* tetragonal tin monosulfide (SnS) (space group I4/m, tetragonal), (100) surface plane, 16.6 Å film: MS0 electron affinity (EA) 3.80 eV; vs lab value: SnS (orthorhombic (GeS-type, Pnma)): electron affinity 3.78 eV ((100) face, photoemission plus optical absorption)
* tetragonal Rh<sub>2</sub>RuZr<sub>3</sub> (space group P4/mmm, tetragonal), ruthenium-site manganese (Mn<sub>Ru</sub>), 1 in 4: r2SCAN meta-GGA D(E) averaged from about 0.4 eV below to about 0.4 eV above E<sub>F</sub> 0.724 states/eV per atom
* NbNiSn (space group P63/mmc), neutral Sn-on-Nb antisite, 36-atom cell, from the pure elements: PET-OMat-S (machine-learned potential) E<sub>f</sub> 0.86 eV
* triclinic Cu<sub>11</sub>CaSi (space group P-1, triclinic), neutral interstitial hydrogen (H<sub>i</sub>), 26-atom cell, from the pure elements: PET-OMat-S (machine-learned potential) E<sub>f</sub> 0.02 eV
* orthorhombic AuBa<sub>2</sub>Se(010) slab (space group Pmmn, orthorhombic), 13.1 Å film: r2SCAN meta-GGA electron work function 2.36 eV
* orthorhombic PtRh<sub>3</sub>La<sub>2</sub>P<sub>4</sub> (space group C222, orthorhombic), rhodium-site ruthenium (Ru<sub>Rh</sub>) (4-fold site), 1 in 9: r2SCAN meta-GGA D(E) averaged from about 0.4 eV below to about 0.4 eV above E<sub>F</sub> 0.436 states/eV per atom
* tetragonal RuMoNb<sub>6</sub>(100) slab (space group I4/mmm, tetragonal), 6.8 Å film: DFT (PBEsol) electron work function 4.57 eV
* UNi4Zn (space group F-43m), Cu substituting for Ni, 1 in 16: HSE06 hybrid DFT (remark: doubtful: it includes the strain energy of another functional's geometry) substitution energy 0.46 eV
* tetragonal Cu<sub>2</sub>Ba<sub>4</sub>HgZnO<sub>8</sub> (space group I4/mmm, tetragonal): r2SCAN meta-GGA ΔH<sub>f</sub> -1.93 eV per atom
* triclinic Mo<sub>2</sub>Nb<sub>2</sub>S<sub>5</sub>Se<sub>3</sub> (space group P1, triclinic), selenium-site tellurium (Te<sub>Se</sub>) (site 1 of 3), 1 in 6: rVV10 substitution energy 0.67 eV
* monoclinic Mo<sub>2</sub>KO<sub>2</sub>Cl<sub>7</sub> (space group C2/c, monoclinic), chlorine-site selenium (Se<sub>Cl</sub>) (site 4 of 4), 1 in 14: DFT (PBEsol) (remark: doubtful) calculated max. energy gap near E<sub>F</sub> 0.675 eV
* tetragonal AlB<sub>2</sub>N<sub>2</sub>P (space group I-4m2, tetragonal): optB88-vdW calculated max. energy gap near E<sub>F</sub> 1.323 eV, calculated energy gap between occupied and unoccupied states 1.323 eV
* monoclinic Cu<sub>2</sub>GeSSe<sub>2</sub> (space group Cm, monoclinic), sulfur-site phosphorus (P<sub>S</sub>), 1 in 6: r2SCAN meta-GGA unit-cell edge length a 6.660 Å, b 11.56 Å, unit-cell parameter c 6.344 Å, average nearest-neighbor distance at the 4-coordinate dopant site 2.266 Å, change in average atomic volume -0.229 %
* trigonal Al<sub>3</sub>Ga<sub>3</sub>P<sub>5</sub>Sb (space group P3m1, trigonal), aluminum-site silicon (Si<sub>Al</sub>) (site 1 of 3), 1 in 9: GAM calculated energy gap between occupied and unoccupied states 0.000 eV
* monoclinic NiGeP<sub>3</sub>(010) slab (space group Cc, monoclinic), 10.6 Å film: r²SCAN+rVV10 calculated electronic band gap 0.00 eV
* monoclinic HgCd<sub>2</sub>Se<sub>3</sub> (space group P2<sub>1</sub>, monoclinic), neutral mercury monovacancy (V<sub>Hg</sub>), 24-atom cell, from the pure elements: MACE-MPA-0 (machine-learned potential) E<sub>f</sub> 1.42 eV
* rhombohedral InCuPd<sub>2</sub>Sc<sub>4</sub>(10-10) slab (space group R-3m, rhombohedral), 5.4 Å film: HSE06 hybrid DFT calculated electronic band gap 0.00 eV
* Y6AlSb2 (space group P-62m), (10-10) surface, 21.2 Å film: r2SCAN meta-GGA electron work function 3.10 eV
* orthorhombic Co<sub>3</sub>Mn<sub>2</sub>Ta (space group Cmmm, orthorhombic): DFT (PBEsol) K<sub>0</sub> 208 GPa
* orthorhombic Zr<sub>3</sub>CN (space group Imm2, orthorhombic): HSE06 hybrid DFT V/N 15.0 Å³/atom
* Ca2MnSbO6 (space group C2/m), neutral Mn-on-Ca antisite, 40-atom cell: r2SCAN meta-GGA (remark: not the ground state) calculated max. energy gap near E<sub>F</sub> 0.754 eV, calculated energy gap between occupied and unoccupied states 0.754 eV
* monoclinic Al<sub>3</sub>GaW<sub>3</sub>Ge<sub>2</sub> (space group C2, monoclinic), aluminum-site cadmium (Cd<sub>Al</sub>) (next to 3 Ga, 2 Ge and 5 W), 1 in 9: DFT (PBEsol) D(E) averaged from about 0.4 eV below to about 0.4 eV above E<sub>F</sub> 0.321 states/eV per atom
* triclinic Hg<sub>2</sub>CuBSe<sub>2</sub>S<sub>2</sub> (space group P1, triclinic): HSE06 hybrid DFT calculated electronic band gap 0.90 eV
* orthorhombic MoW<sub>2</sub>Nb<sub>2</sub>(110) slab (space group Fmm2, orthorhombic), 5.2 Å film: HISS electron work function 4.00 eV